Simulation summary

Task: estimate the r2SCAN result for SrTlMn2F7 [Imma].
Answer: total magnetic moment per atom 0.0 μB per atom

Task: estimate the PBE+D3(BJ) result for TaWS3Se [P3m1].
Answer: DOS within ~0.2 eV of EF 0.428 states/eV per atom

Task: estimate the r2SCAN result for NaMn5O8 [Pmna, #53].
Answer: total magnetic moment per atom 1.4 μB per atom

Q: What does PBEsol give for L10 FePt (+0.5% isotropic strain within the (001) plane)?
A: The average volume per atom is 13 A^3/atom.
As measured, unstrained FePt (P4/mmm) has a volume of 13.70 Å³/atom (diffraction).

Q: What does PBEsol give for Mo3CrN4 [P-3m1] (P3m1 order with 12% unlike pairs)?
A: The average volume per atom is 9 A^3/atom.

Task: estimate the PBE result for Sr2ZrTiO6 [I4/m] (remark: without LO-TO splitting).
Answer: highest phonon wavenumber at q = 0 (without LO–TO splitting) 783 cm⁻¹

Q: What does RPBE give for perovskite KNiF3 [Pm-3m, #221]?
A: The highest spin moment of any atom is 1.635 μ_B.
In experiments on it, the ordered moment is 2.2 μB (perovskite, for Ni).

Q: What does PBEsol give for SnGeSi2O8 [Immm, #71] (at a pressure of 12 GPa)?
A: The calculated minimum vertical band gap is 3.012 eV.